Calculated properties

At the r2SCAN+rVV10 with HSE06 band edges level, the Sn_As defect in hexagonal calcium arsenide (CaAs) (space group P-62m, #189) (Wyckoff position 4h (1/3, 2/3, 0.22)) (remark: further charges may be stable) shows a transition level above valence band (+1/0) of 0.11 eV and a transition level below conduction band (+1/0) of 0.28 eV.

According to r2SCAN, a self-trapped electron in Be5Te3Se2 (space group I-4m2) (remark: no self-trapped carrier was found) has a trapping energy of 0.00 eV.

According to r2SCAN on a learned potential's paths, Ga diffusion via vacancies in orthorhombic SrPdGa3 intermetallic (space group Cmcm, #63) (path: the easiest) has a migration barrier of 0.72 eV.

At the r2SCAN+rVV10 with HSE06 band edges level, the Te_i defect in tetragonal cadmium beryllium telluride (Cd3BeTe4) (space group I-42m, #121) shows a zero phonon line (electron capture at charge +1) of 1.75 eV, a relaxation energy (electron capture at charge +1) of 0.19 eV, a mean phonon energy (electron capture at charge +1) of 23 meV, a lower bound on the Huang Rhys factor (electron capture at charge +1) of 8.2, a classical barrier to nonradiative capture (electron capture at charge +1) of 3.15 eV and an emission peak if radiative (electron capture at charge +1) of 1.56 eV.

According to r2SCAN, the (010) surface plane of orthorhombic Sc3SeS2 (space group Immm, #71) (outermost layer Sc3SeS2, subsurface Sc3SeS2) has a work function of 2.85 eV.

According to r2SCAN, a small hole polaron in CdGeP2 chalcopyrite (remark: no self-trapped carrier was found) has a trapping energy of 0.00 eV.

According to r2SCAN, the (011) surface plane of orthorhombic molybdenum cobalt boride (MoCo2B4) (space group Immm, #71) (outermost layer B, subsurface B and Co) has a surface energy of 3.18 J/m².

At the r2SCAN level, the (0001) surface plane of hexagonal Y10IrAl3 intermetallic (space group P6_3/mmc, #194) (outermost layer half a layer of Y, subsurface 3 Y) shows a work function of 2.88 eV.

According to r2SCAN, the (0001) surface plane of trigonal calcium vanadium oxide (Ca4V2O9) (space group P-3c1, #165) (outermost layer Ca, subsurface 3 O) has an outer atoms move out from slab middle (Ca) of -0.39 Å.

At the r2SCAN+rVV10 level, triclinic USe2O7 (space group P-1, #2) shows an exfoliation energy of 17.1 meV/Å², an exfoliation energy of 54 meV/atom, a layer step in vacuum level of 0.05 eV and a layer thickness between outermost nuclei of 4.28 Å.

At the r2SCAN+rVV10 with HSE06 band edges level, the O_Se defect in tetragonal Ga2TeSe4 (space group I4/m, #87) (remark: further charges may be stable) shows a unpaired electrons (charge +1) of 1, a unpaired electrons (charge 0) of 0.00 and a unpaired electrons (charge -2) of 0.00.

According to r2SCAN, Ga/Mg site exchange in tetragonal MgGa2SiN4 (space group I-42m, #121) (charge: 0) has an energy to exchange two nearby atoms of 0.53 eV.

According to r2SCAN with HSE06 band edges, the Al_Ge defect in orthorhombic Mg2GeO4 (space group Imma, #74) (remark: further charges may be stable) has a unpaired electrons (charge 0) of 1 and a unpaired electrons (charge -1) of 0.00.

According to r2SCAN with HSE06 band edges, the V_C defect in antifluorite Be2C (optimal growth conditions for forming the defect) (remark: further charges may be stable) has a formation energy with Fermi level in mid gap of 2.70 eV.

At the r2SCAN level, the Y_Ca defect in fluorite CaF2 shows a metastable transition level above valence band (+1/0) of 7.65 eV.

At the r2SCAN level, a self-trapped electron in 2H-BaNiO3 (space group P63/mmc) shows a trapping energy of 0.63 eV, a level below conduction band of 1.53 eV, a distortion energy of 0.90 eV and a hopping barrier of 0.15 eV.

At the r2SCAN level, the C_N-V_N complex in cubic BN (space group F-43m, #216) (remark: C_N–v_N can rearrange into a lower defect) shows a transition level above valence band (+2/+1) of 0.52 eV, a transition level above valence band (+1/0) of 0.87 eV, a transition level above valence band (0/-1) of 4.62 eV and a transition level above valence band (-1/-2) of 4.75 eV.

At the r2SCAN+U level, a random solid solution of BaMo0.25Zr0.75O3 (space group Pm-3m, #221) shows a mean sizes of spin moments in atomic spheres (Mo) of 1.08 μB.

According to r2SCAN+rVV10, the (100) surface of Rb2AgCl3 (space group Pnma) (ending in Rb over Cl (out of AgCl), Rb, Cl, Ag (out of AgCl) and Cl) has an empty surface states below conduction bottom of 0.22 eV and a tensile surface stress averaged over directions of -0.1 N/m.

At the r2SCAN level, the (110) surface plane of tetragonal HfFe4Al8 intermetallic (space group I4/mmm, #139) (outermost layer half a layer of Fe, subsurface 2 Al) shows an outer atoms move out from slab middle (Fe) of -0.16 Å.

At the r2SCAN+U level, a random solid solution of Sr3VRuO7 (space group I4/mmm, #139) shows a mean sizes of spin moments in atomic spheres (Ru) of 0.98 μB, a mean sizes of spin moments in atomic spheres (V) of 0.82 μB and a mean sizes of spin moments in atomic spheres (O) of 0.06 μB.

At the r2SCAN+rVV10 level, Ta4Pd3S16 (space group C2/m) shows an exfoliation energy of 21.0 meV/Å², an exfoliation energy of 69 meV/atom, a layer work function of 5.65 eV, a layer thickness between outermost nuclei of 3.55 Å and a layer spacing in the crystal of 5.92 Å.

At the r2SCAN level, the (10-11) surface of CaIr2P2 (space group P3221) (ending in Ir over P, from the bulk band edges) shows an electron affinity of 4.13 eV.

According to r2SCAN+rVV10, the (110) surface of C20H12Cd3N14S6 (space group P-1) (ending in S (out of CS) over C (out of CS) and CdCN, from the bulk band edges) has an ionization energy of 6.55 eV.

According to r2SCAN+rVV10 with HSE06 band edges, N on Te's site in Cu2Al2Te3Se (space group C2) (site 4c at 0.25 0.74 0.76, in the growth that favours it most) has a formation energy with Fermi level in mid gap of 2.09 eV.

At the HSE06 level, F on O's site in La2(SeO3)3 (space group Pnma) (site 4c at 0.16 0.25 0.07) shows a transition level above valence band (+1/0) of 2.19 eV, a transition level below conduction band (+1/0) of 2.87 eV, a transition level above valence band (0/-1) of 2.56 eV and a transition level below conduction band (0/-1) of 2.50 eV.

At the r2SCAN level, α-TeO2 (space group P4_12_12, #92) shows a calculated band gap of 3.43 eV. In the lab, TeO2 (P41212) shows a band gap of 3.58 eV (powder, 295 K, diffuse reflectance).

At the r2SCAN+rVV10 level, Ca2Ni (space group C2/m) shows a site moments (Ni) of 0.12 μB.

At the r2SCAN level, the (20-1) surface of La2Y3Pd2 (space group C2/m) (ending in half a plane of La over La) shows a work function of 2.75 eV.

According to r2SCAN, the (110) surface plane of tetragonal ErZn12 intermetallic (space group I4/mmm, #139) (outermost layer 2 Zn, subsurface 2 Zn and 2 Zn) has a work function of 4.64 eV.

At the r2SCAN+rVV10 level, the (010) surface plane of orthorhombic CsTmSiS4 (space group P2_12_12_1, #19) (outermost layer half a layer of S, subsurface S, from the bulk band edges) (remark: 4f levels left out) shows an electron affinity of 2.89 eV.

At the r2SCAN level, the (010) surface plane of monoclinic Ca2Zn3Ga intermetallic (space group Cm, #8) (outermost layer Ca2Zn3Ga, subsurface Ca2Zn3Ga) shows an outer atoms move out from slab middle (Ca) of 0.04 Å, an outer atoms move out from slab middle (Zn) of -0.03 Å and an outer atoms move out from slab middle (Ga) of 0.08 Å.